First-principles data

Crystal	Symmetry	Case	Theory	Remark	Result	experiment
TiZr2O6	Immm	-	PW91	-	theoretical smallest direct gap 1.864 eV	-
ordered Sn0.375Si0.625	Cmm2	lattice parameters set to Ge3Si5 values	GGA-PBEsol	-	theoretical band gap 0.00 eV	-
Y6TeO12	R-3	-	GGA-PBE	-	density 5.383 g/cm³; mean distance to the nearest neighbour 2.120 Å; lattice constant a 9.847 Å; lattice constant c 9.400 Å	-
GaPSe4	I-4	(001) plane strained biaxially by -2.4%	GGA-PBE	-	volume 27.2 Å³/atom	-
ReMo2WS8	P3m1	(0001) plane strained biaxially by +1%	PBE+D3(BJ)	-	lattice constant a 3.180 Å; lattice constant c 23.91 Å; density 6.491 g/cm³; mean distance to the nearest neighbour 2.404 Å; shortest distance from W to its first shell of neighbours 2.414 Å; longest distance from W to its first shell of neighbours 2.414 Å	-
corundum-type gallia	-	pressurized to 3 GPa	revPBE	-	theoretical smallest direct gap 2.461 eV	Ga2O3 (corundum, R-3c) at ambient pressure: smallest direct gap 5.32 eV
ordered Sc0.25In0.75N	Cm	(001) plane strained biaxially by +1.6%	GGA-PBEsol	-	lattice constant a 13.00 Å; lattice constant b 3.589 Å; lattice constant c 6.044 Å; density 6.007 g/cm³; mean distance to the nearest neighbour 2.136 Å; shortest distance from Sc to its first shell of neighbours 2.108 Å	-
iridium dioxide (IrO2)	P4_2/mnm	[110] axis strained uniaxially by -1%	r2SCAN meta-GGA	-	density of states within about 0.2 eV of the Fermi level 0.472 states/eV per atom; energy relative to the unstrained cell 1.647 meV/atom; uniaxial stress, positive in tension -4.995 GPa	-
In3YO6	R3	-	GGA-PBEsol	doubtful	hole mass (harmonic mean over directions) 3.283 m_e	-
AlHf6SiC4	P-6m2	-	MACE-MPA-0 (machine-learned potential)	-	bulk modulus 187 GPa	-
MoHf2N3	P-3m1	(0001) plane strained biaxially by +2.4%	r2SCAN meta-GGA	doubtful	energy relative to the unstrained cell 9.797 meV/atom	-
aluminum thiophosphate (AlPS4)	P-42c	(001) plane strained biaxially by +1%	PBE+D3(BJ)	-	volume 23.5 Å³/atom	unstrained AlPS4 (P222): volume 23.99 Å³/atom (diffraction)
Nb7Zr	P2/m	-	ADP (force field)	-	shear modulus (Hill average) 50.25 GPa; Young's modulus (Hill average) 133.6 GPa	-
Y6SiC2Pb	P4/mmm	-	PET-OMAD-S (machine-learned potential)	-	elastic constant C44 55.53 GPa	-
GaInCu2O4	P-3m1	-	r2SCAN meta-GGA	without LO-TO splitting	highest zone-center phonon frequency 742 cm-1	-
InAuGd	P-62m	-	r2SCAN meta-GGA	-	net magnetic moment 2.41 μB/atom	-
ZrHfPb2O6	P4/mmm	-	DFT-LDA	doubtful	mean electron effective mass 0.26 m_e	-
gold (Au)	Fm-3m	-	GGA-PBEsol	-	elastic constant C44 35.86 GPa; Poisson's ratio (Hill average) 0.434; longitudinal speed of sound in a polycrystal 3.293 km/s; transverse speed of sound in a polycrystal 1.123 km/s; elastic Debye temperature 148.0 K	C44 41.5 GPa (fcc, single crystal, 298 K), Poisson's ratio 0.44 (293 K), longitudinal speed of sound 3240 m/s (293 K, hard-drawn), transverse speed of sound 1200 m/s, or 1.2 km/s (293 K, hard drawn), Debye temperature 170 K (3-layer polytype, calorimetric, Debye curve fitted where Cm = half of 3R)
niobium diselenide (NbSe2)	P6_3/mmc	-	GFN1-xTB (tight binding)	-	volume 17.5 Å³/atom	volume 21.44 Å³/atom (diffraction)
LaBC	I4mm	-	optB88-vdW	-	theoretical band gap 0.00 eV	-
Ru2TaTi	P2/m	-	r²SCAN+rVV10	-	volume 15.5 Å³/atom	-
MoTi	Cmmm	[010] axis strained uniaxially by -2.4%	GGA-PBE	-	volume 15.9 Å³/atom	-
TiZrBa2O6	P4/mmm	(001) plane strained biaxially by -4.5%	PET-OMat-S (machine-learned potential)	-	energy relative to the unstrained cell 65.06 meV/atom; mean in-plane stress, positive in tension -17.92 GPa	-
InGa3Se3S	P3m1	+3% uniaxial strain along [1-100]	PBE+D3(BJ)	-	theoretical smallest direct gap 0.336 eV	-